{"compound": "Ca2Cu2PAs", "space_group": "#187", "method": "BEEF-vdW", "volume [Å³ per atom]": 19.9}
{"compound": "TaNi2Zn", "space_group": "#123", "method": "DFT-r2SCAN", "volume [Å³ per atom]": 12.8}
{"compound": "PtIn2", "space_group": "#140", "method": "DFT-r2SCAN", "volume [Å³ per atom]": 20.4, "experiment": "PtIn2 (Fm-3m): volume 21.37 Å³/atom (diffraction)"}
{"compound": "B11 TiAg", "method": "DFT (LDA)", "volume [Å³ per atom]": 16.1, "experiment": "TiAg (P4/mmm): volume 17.17 Å³/atom (diffraction)"}
{"compound": "Ba2IrCu", "space_group": "#160", "method": "DFT-r2SCAN", "volume [Å³ per atom]": 35.3}
{"compound": "hcp Sn", "method": "PET-MAD-S 1.6 (machine-learned potential)", "volume [Å³ per atom]": 27.1, "experiment": "Sn (I41/amd): volume 27.05 Å³/atom (diffraction)"}
{"compound": "Sc4Hf4CoIr3Cu4", "space_group": "#215", "method": "DFT-PBEsol", "volume [Å³ per atom]": 16.3}
{"compound": "Co2AlSi", "space_group": "Fm-3m", "method": "DFT-PBEsol", "volume [Å³ per atom]": 10.8}
{"compound": "Mn2Ni4Zn3", "space_group": "#12", "method": "PET-OMat-S (machine-learned potential)", "volume [Å³ per atom]": 12.2}
{"compound": "RhSb3S8", "space_group": "#166", "method": "rev-vdW-DF2", "volume [Å³ per atom]": 21.9}
{"compound": "Ca6SnSiNF", "space_group": "#216", "method": "BEEF-vdW", "volume [Å³ per atom]": 23.2}
{"compound": "BiSe2", "space_group": "#2", "method": "PET-MAD-S 1.6+D3(BJ) (machine-learned potential)", "volume [Å³ per atom]": 29.3}